Computed values

1T-platinum diselenide (P-3m1) by vdW-DF-cx => lowest optical phonon at the zone centre (negative if imaginary) 168.7 cm⁻¹
AgAl3Ni (P3m1) by SevenNet-l3i5 (machine-learned potential) => bulk modulus 114 GPa
K3Mo2O7I (P63/mmc) by PET-OMat-S (machine-learned potential) => bulk modulus 22 GPa
H6KTeTl (P4_2/mmc), under 3 GPa pressure by LDA => lattice constant a 5.515 Å, lattice constant c 7.758 Å, density 5.307 g/cm³, mean distance to the nearest neighbour 2.141 Å, mean distance from the H site to its first shell of neighbours 1.976 Å
α-iron by PBEsol => density of states within about 0.2 eV of the Fermi level 0.949 states/eV per atom, mean Fermi velocity 4.164 10⁵ m/s, spin polarisation near the Fermi level 44.46 %, shear modulus (Hill average) 104.2 GPa, Young's modulus (Hill average) 270.9 GPa, elastic constant C11 328.5 GPa [observed: shear modulus 81.4 GPa (polycrystal, 293 K, soft), Young's modulus 207 GPa (annealed), C11 237 GPa (α, single crystal)]
zincblende gallium nitride (F-43m) by GFN1-xTB (tight binding) => volume 13 Å³/atom [observed: GaN (P63mc): volume 11.52 Å³/atom (diffraction)]
Ga4C (R-3m) by MACE-MPA-0 (machine-learned potential) => shear modulus (Hill average) 16.39 GPa, Young's modulus (Hill average) 43.24 GPa, elastic constant C11 52.44 GPa, elastic constant C12 25.05 GPa, elastic constant C13 30.83 GPa, elastic constant C33 98.37 GPa
TiAl (P3m1) by r2SCAN => volume 17 Å³/atom
AgAu3O2 (R-3m) by PBEsol => hole mass (harmonic mean over directions) 0.297 m_e
AuF3Ni (R-3) by r2SCAN => largest spin moment on one atom 1.740 μB
Ga2La (P6/mmm), (0001) plane strained biaxially by +0.5% by PET-OMat-S (machine-learned potential) => energy relative to the unstrained cell 0.514 meV/atom, mean in-plane stress, positive in tension 0.684 GPa
HfS2Se2Sn (P3m1), -2.25% [11-20] uniaxial strain by SevenNet-l3i5+D3(BJ) (machine-learned potential) => lowest optical phonon at the zone centre (negative if imaginary) 19.30 cm⁻¹
AsBrK2Li2 (R3m), under 0.5 GPa pressure by r2SCAN => volume 32 Å³/atom
zincblende GeSn by AM05 => volume 29 Å³/atom
sodium lanthanum titanate (Fm-3m) by r2SCAN => volume 12 Å³/atom
Cs2GeI6Pb (Fm-3m), (001) plane strained biaxially by +2% by PBEsol => computed band gap 0.8 eV
TiNb2MoN4 (P3m1) by r2SCAN => formation energy -1.2 eV/atom
luzonite AlGa3As4 (P-43m) by WC => volume 23 Å³/atom
Si4TaW (Cmmm), -2.25% [001] uniaxial strain by PBEsol => density of states within about 0.2 eV of the Fermi level 0.242 states/eV per atom, energy relative to the unstrained cell 9.985 meV/atom, uniaxial stress, positive in tension -10.25 GPa
In2PSb (R3m) by PBEsol => density 5.319 g/cm³, mean distance to the nearest neighbour 2.619 Å, lattice constant a 4.378 Å, lattice constant c 21.57 Å, mean distance from the Sb site to its 4 nearest neighbours 2.769 Å
sodium bismuthate (R-3c) by r2SCAN => formation energy -1.2 eV/atom
Cu3Au-type Pt3Sn by PBEsol (remark: without LO-TO splitting) => highest zone-center phonon 176 cm-1
CrMoC2 (R-3m), +1% biaxial strain in the (0001) plane by PBE => lattice constant a 3.063 Å, lattice constant c 14.34 Å, density 7.352 g/cm³, mean distance to the nearest neighbour 2.115 Å, shortest distance from Mo to its first shell of neighbours 2.176 Å, longest distance from Mo to its first shell of neighbours 2.176 Å
IrPd2Rh (C2/m), -1% [001] uniaxial strain by MACE-MPA-0 (machine-learned potential) => energy relative to the unstrained cell 1.417 meV/atom, uniaxial stress, positive in tension -3.101 GPa